1. cubic perovskite rubidium trifluorozincate (#221), ε$_{biax}$ = -1% in the (110) plane: HSE06@PBE theoretical band gap 6.35 eV
2. rhombohedral MgZnO$_2$ (#166), ε_[0001] = +1.5%, uniaxial: PBE mean transverse strain -0.318 %
3. hexagonal CsRb$_2$Cr$_2$F$_9$ (#194): PBE+U lattice constant a 6.253 Å, lattice constant c 15.16 Å
4. CoCu (P-6m2), +1.6% biaxial strain in the (10-10) plane: PBE net magnetic moment 0.80 μB per atom
5. trigonal Sn$_2$GePb (#156): PBE density of states within about 0.2 eV of the Fermi level 0.157 states/eV per atom
6. tetragonal NaLiClI (#123): PBE volume 26.1 Å³ per atom
7. Bi$_2$InSbSe$_6$, two-dimensional crystal: PBE0@PBE (remark: doubtful) electron affinity 4.50 eV
8. rhombohedral Mo$_3$Cr$_3$Sn$_2$ (#155): PET-OMat-S (machine-learned potential) shear modulus (Hill average) 66.14 GPa, Young's modulus (Hill average) 172.4 GPa, elastic constant C11 209.5 GPa, elastic constant C12 75.34 GPa, elastic constant C13 131.5 GPa, elastic constant C33 254.6 GPa
9. rhombohedral Cs$_4$CdNi$_3$F$_{12}$ (#166): PBEsol+U largest spin moment on one atom 1.822 μB
10. monoclinic TaVO$_5$ (#11), under 6 GPa: r²SCAN (remark: doubtful) mean electron effective mass 5.11 electron masses
11. tetragonal Co$_2$ZrSi$_2$ (#139), ε$_{biax}$ = +2% in the (001) plane: r²SCAN density of states within about 0.2 eV of the Fermi level 0.527 states/eV per atom
12. monoclinic Ta$_2$W$_3$N$_5$ (#8), ε$_{biax}$ = +3% in the (010) plane: r²SCAN volume 10.9 Å³ per atom
13. tetragonal B$_7$N$_6$P (#119), ε$_{biax}$ = +0.75% in the (001) plane: PBEsol theoretical band gap 0.00 eV
14. monoclinic ZrTi$_3$Si$_2$Ge$_2$ (#6): LAK density of states within about 0.2 eV of the Fermi level 0.383 states/eV per atom
15. m-hafnium(IV) oxide, +5.4% [001]/[010] shear strain: PBE theoretical band gap 4.08 eV [experiment: unstrained HfO2 (monoclinic, P21/c): band gap = 5.8 eV]
16. HfSe$_2$ (hafnium(IV) selenide), two-dimensional crystal: PBE ionization potential 5.57 eV
17. Mg2CdZnS4 (Pm): PBE density 3.193 g/cm³, mean distance to the nearest neighbour 2.425 Å, lattice constant a 6.567 Å, lattice constant b 4.027 Å, lattice constant c 6.974 Å, β of the conventional cell 90.01 °
18. trigonal YLu$_2$F$_9$ (#164): PBEsol bulk modulus 90 GPa
19. monoclinic Ge$_2$SSe (#11), +3.6% biaxial strain in (001), no Poisson relaxation: rev-vdW-DF2 energy relative to the unstrained cell 15.49 meV/atom, mean in-plane stress, positive in tension 2.892 GPa
20. VSnS3Se (P21/m): PBE+D3(BJ) net magnetic moment 0.14 μB per atom
21. rhombohedral FeBr$_3$ (iron tribromide) (#148): LDA largest spin moment on one atom 3.672 μB [experiment: ordered moment = 4.9 μB (single crystal, for Fe, 4.8 K, single-crystal neutron diffraction)]
22. tetragonal VMoC$_2$ (#123), +2.25% biaxial strain in (110), no Poisson relaxation: PBEsol density of states within about 0.2 eV of the Fermi level 0.612 states/eV per atom, mean Fermi velocity 4.982 10⁵ m/s
23. hexagonal NbAl$_2$ (#191): PBEsol bulk modulus 140 GPa
24. orthorhombic TiTaNbAl$_9$ (#42), +4.5% [001]/[010] shear strain: PBE density of states within about 0.4 eV of the Fermi level 0.275 states/eV per atom, energy relative to the unstrained cell 10.10 meV/atom, shear stress 4.529 GPa